First-principles data

| formula | symmetry | case | method | result | experimental value |
|---|---|---|---|---|---|
| indium gallium aluminum sulfide In2GaAlS6 | P-6m2 | - | HSE06@PBE | calculated band-gap energy 1.30 eV | - |
| scandium gallium nitride Sc5Ga2N7 | R-3m | - | PET-OMat-S (machine-learned potential) | isotropic shear modulus μ (Hill approximation) 126.0 GPa; aggregate Young's modulus Y (VRH) 311.1 GPa; single-crystal elastic constant C11 389.6 GPa; single-crystal elastic constant C12 113.6 GPa; single-crystal elastic constant C13 85.31 GPa; single-crystal elastic constant C33 411.2 GPa | - |
| AlBGaN3 | C2221 | - | MACE-MPA-0 (machine-learned potential) | K0 206 GPa | - |
| 1T-MoTe2 | P-3m1 | at 1 GPa | PW91 | electronic density of states near the Fermi level (within about 0.2 eV) 0.391 states/eV per atom; average Fermi velocity 3.372 10⁵ m/s | - |
| lead hafnium oxide PbHfO3 | I4/m | (001)-plane biaxial strain: +3% | r2SCAN | calculated minimum direct band gap 2.876 eV | unstrained PbHfO3 (perovskite, Pbam): band gap = 3.4 eV (optical measurement) |
| ordered In0.5Al0.5N | P4/mmm | - | PBEsol | volume 10.7 Å³ per atom | - |
| In2AlN3 | Cmc21 | -2.4% biaxial strain in the (100) plane | PBE | unit-cell edge length a 10.50 Å; cell length b 5.785 Å; length of lattice vector c 5.372 Å; density ρ 6.076 g/cm3; mean distance to the closest neighbouring atom 1.982 Å; shortest In–X distance (X in the first shell) 2.163 Å | - |
| Ru2CoSn intermetallic | Fm-3m | - | MACE-MPA-0 (machine-learned potential) | longitudinal sound velocity vl (polycrystalline) 5.259 km s⁻¹; transverse sound velocity vt of the polycrystalline aggregate 2.626 km s⁻¹; θD^el 358.8 K | - |